defect chalcopyrite Al₂HgTe₄ was studied in r2SCAN+rVV10 and r2SCAN, where its max. longitudinal piezo coefficient e equals 0.21 C/m2, its effective d_33 along the optimum direction equals 4.1 pC/N, its max. shear d coefficient equals 7.6 pC/N, its magnitude of the hydrostatic piezoelectric strain constant equals 0.0 pC/N, its maximum longitudinal piezoelectric voltage coefficient equals 38.0 mV m/N and its maximum thickness-mode electromechanical coupling coefficient k_t² equals 0.6 %.
Within r2SCAN and r2SCAN+rVV10, ordered W₀.₅Mo₀.₅Te₂ (#35) (remark: signs depend on the cell's orientation) is found to have an electronic EO coefficient r23^el of 0.48 pm/V, an electronic EO coefficient r33^el of 0.10 pm/V, an electronic EO coefficient r42^el of 0.20 pm/V, an electronic EO coefficient r13^el of -0.08 pm/V and an electronic EO coefficient r51^el of -0.08 pm/V.
Bi₂SmO₄I (#123) (300 K) was studied in r2SCAN, where its v_median of heat carriers along the axis of largest κ equals 1.6 km/s and its median lifetime of heat-carrying phonons along the direction of highest thermal conductivity equals 11 ps.
Within r2SCAN, 33R-SiC (R3m) (remark: without LO-TO splitting) is found to have a highest phonon wavenumber at q = 0 (without LO–TO splitting) of 967 cm^-1. As measured, SiC (3C (zinc blende), F-43m) has a highest zone-centre phonon of 797.5 cm⁻¹ (292 K, FTIR reflectance).
Within r2SCAN+U, MoNbSr₂O₆ (#12) is found to have a nearest-neighbour Nb–O distance of 1.98 angstrom, a nearest-neighbour Mo–O distance of 2.10 angstrom and a nearest-neighbour Sr–O distance of 2.52 angstrom.
Within r2SCAN + SOC, ordered Mg₀.₂₅Hg₀.₅Cd₀.₂₅S (#121) (remark: The undoped crystal's own electrons and holes change the coefficient by 10 μV/K or more up to 10¹⁸ per cm³ at 900 K, and the second set's often at heavier doping and lower temperature too. Those values hang on the gap, and on giving electrons and holes the same relaxation time. r2SCAN usually makes a gap too narrow. HSE06 gives these bands a gap of 1.74 eV) is found to have a Seebeck coefficient at zero doping and T = 600 K of -687 uV/K and a Seebeck coefficient at zero doping and T = 900 K of -432 uV/K.
Hg₂TeBr₃ (#14) was studied in r2SCAN+rVV10 (remark: without LO-TO splitting), where its highest phonon wavenumber at q = 0 (without LO–TO splitting) equals 194 cm^-1.
Within r2SCAN, ZnO (zinc monoxide) (#216) is found to have an optical permittivity ε_opt of 4.51, a phonon contribution to the static permittivity of 4.75, an optical index n of 2.12, a birefringence Δn of 0.000, a R (below E_g) of 0.129 and an electronic polarizability of 3.04 Å³ per formula unit. Experimentally, ZnO (P63mc) has an electronic permittivity of 3.7 (optical frequencies). Experimentally, ZnO (wurtzite, P63mc) has a refractive index of 2 (300 K). Experimentally, ZnO (zincite, P63mc) has a size of the birefringence of 0.016 (at 589 nm, uniaxial positive).
Within r2SCAN, Sr4Cu3Mn2O4S4 (Ibam) (remark: has imaginary modes; without LO-TO splitting) is found to have a highest phonon wavenumber at q = 0 (without LO–TO splitting) of 526 cm^-1.
Within HSE06 + SOC, holes in the valence band of PtSr₂O₃ (#71) is found to have a highest power factor normalised by the relaxation time at room temperature of 36 ×10¹⁰ W/(m K² s), a highest power factor normalised by the relaxation time at 600 K of 55 ×10¹⁰ W/(m K² s) and a highest power factor normalised by the relaxation time at 900 K of 66 ×10¹⁰ W/(m K² s).
Electrons in SnWO4 (Pnna) was studied in r2SCAN + SOC, where its 300 K Seebeck coefficient when doped to 1e+18 carriers per cubic centimeter equals -614 uV/K, its 300 K Seebeck coefficient when doped to 1e+19 carriers per cubic centimeter equals -415 uV/K, its 300 K Seebeck coefficient when doped to 1e+20 carriers per cubic centimeter equals -220 uV/K and its 300 K Seebeck coefficient when doped to 1e+21 carriers per cubic centimeter equals -64 uV/K.
Within r2SCAN, ThOs4As12 (Im-3) is found to have a max. polar LO freq. of 265 cm^-1.